| compound | symmetry | case | method | remark | cell volume per atom [Å³ per atom] | experimental value |
|---|---|---|---|---|---|---|
| CdAlS₂Cl | P2/m, #10 | at p = 3 GPa | r²SCAN | - | 21.6 | - |
| ordered Zr₀.₈Ti₀.₂N | R-3m, #166 | (0001) biaxial strain, ε = -0.5% | PET-OMat-S (machine-learned potential) | - | 11.6 | - |
| SnSi7 | Amm2 | +2% biaxial strain in the (001) plane | DFT-LDA | - | 21.5 | - |
| MnP-type palladium monosilicide | Pnma, #62 | - | GGA-PBEsol | - | 14.6 | volume = 14.65 Å³/atom (diffraction) |
| CSi₇ | Amm2, #38 | - | MACE-MPA-0 (machine-learned potential) | - | 17.7 | - |
| VCr₂AlO₆ | R3, #146 | (0001) biaxial strain, ε = -1% | SevenNet-0+D3(BJ) (machine-learned potential) | not the ground state | 9.8 | - |
| CsHgSb | P6₃/mmc, #194 | - | GGA-PBEsol | - | 39.1 | - |
| Li₁₆Nb₂N₈O | R-3, #148 | - | GGA-PBEsol | - | 9.7 | - |
| CdO | F-43m | +1% biaxial strain in the (110) plane | DFT-LDA | - | 15.9 | unstrained CdO (Fm-3m): volume = 12.95 Å³/atom (diffraction) |
| ordered BaZr₀.₅Ti₀.₅O₃ | Pmm2, #25 | at p = 3 GPa | MACE-MPA-0 (machine-learned potential) | - | 14.2 | - |
| ordered In₀.₆₂₅Ga₀.₃₇₅Te | C2, #5 | - | GGA-PBEsol | - | 29.3 | - |
| TaMoCo₆ | P-6m2, #187 | - | GGA-PBEsol | - | 11.3 | - |